Calculated properties

Task: estimate the SevenNet-0 (machine-learned potential) result for Y2MnAl4Ge2 (space group I4/mmm, #139).
Answer: V/N 19.1 Å^3/atom

Task: estimate the DFT (LDA) result for BiInTe3 (space group R3m).
Answer: V/N 31.5 Å^3/atom

Task: estimate the DFT (r2SCAN) result for Sc3C2 (space group R-3m, #166) (pressure: 15 GPa).
Answer: V/N 14.5 Å^3/atom

Q: What does DFT (r2SCAN) give for BaCu2Ga2 (space group P4/nmm, #129)?
A: The V/N is 21.2 Å^3/atom.

Q: What does DFT (r2SCAN) give for ScPb2TaO6 (space group P4/mmm) (at 8 GPa)?
A: The V/N is 12.9 Å^3/atom.

Q: What does PET-OMAD-S (machine-learned potential) give for Ca2TiO4 (space group P4122, #91) (+1.5% strain applied along the [001] axis)?
A: The V/N is 13.3 Å^3/atom.

Q: What does SevenNet-0 (machine-learned potential) give for V4SiSe8 (space group F-43m, #216)?
A: The V/N is 20.4 Å^3/atom.

Task: estimate the OFR2 result for YGa12 (space group Fm-3m).
Answer: V/N 22.0 Å^3/atom

Measurements on unstrained C22F14 (P21/c) find a volume of 11.07 Å³/atom (173 K, diffraction).
Q: What does rVV10 give for C22F14 (space group P21/c, #14) (-1% equibiaxial strain in (010))?
A: The V/N is 10.7 Å^3/atom.

Task: estimate the DFT-PBEsol result for Rb2AsGeH (space group P21/m, #11).
Answer: V/N 27.7 Å^3/atom

Task: estimate the DFT (r2SCAN) result for Ti4CoAu3 (space group P4/mmm, #123).
Answer: V/N 16.1 Å^3/atom

Task: estimate the SevenNet-0 (machine-learned potential) result for EuMg5Ga2 (space group Immm).
Answer: V/N 23.6 Å^3/atom

Task: estimate the GFN1-xTB (tight binding) result for Nb3SnS5Se3 (space group P3m1, #156) (pressure: 2 GPa).
Answer: V/N 16.6 Å^3/atom

Q: What does DFT (r2SCAN) give for In4BNP4 (space group R3m)?
A: The V/N is 20.7 Å^3/atom.

Task: estimate the DFT (r2SCAN) result for Ta2Cr3C2N3 (space group P3m1, #156) (-1.5% equibiaxial strain in (0001)).
Answer: V/N 9.2 Å^3/atom

Task: estimate the DFT-PBEsol result for Sr2PbB3P3O15 (space group C2, #5) (+2% strain applied along the [100] axis).
Answer: V/N 11.8 Å^3/atom

Q: What does r2SCAN-L give for full-Heusler Co2MnGa?
A: The V/N is 11.5 Å^3/atom.

As measured, unstrained SrIn2O4 (Pnma) has a volume of 13.10 Å³/atom (diffraction).
Task: estimate the PET-OMAD-S+D3(BJ) (machine-learned potential) result for SrIn2O4 (space group Ama2, #40) (+0.75% equibiaxial strain in (001)).
Answer: V/N 17.1 Å^3/atom

Task: estimate the optPBE-vdW result for ZnInSbTe (space group R3m, #160).
Answer: V/N 33.7 Å^3/atom

As measured, CdS (F-43m) has a volume of 24.81 Å³/atom (diffraction).
Q: What does DFT-PBEsol give for zinc-blende CdS (space group F-43m, #216)?
A: The V/N is 24.8 Å^3/atom.

Q: What does DFT (r2SCAN) give for Be2CuGaTe4 (space group I-42m)?
A: The V/N is 25.0 Å^3/atom.

Q: What does hybrid DFT (HSE06) give for PuIr3B2 (space group P6/mmm, #191)?
A: The V/N is 13.3 Å^3/atom.

Task: estimate the r2SCAN+SOC result for SrCd3Al2 (space group P6/mmm, #191).
Answer: V/N 23.5 Å^3/atom

Q: What does DFT-PBEsol give for Cr4AlN3 (space group P63/mmc)?
A: The V/N is 9.7 Å^3/atom.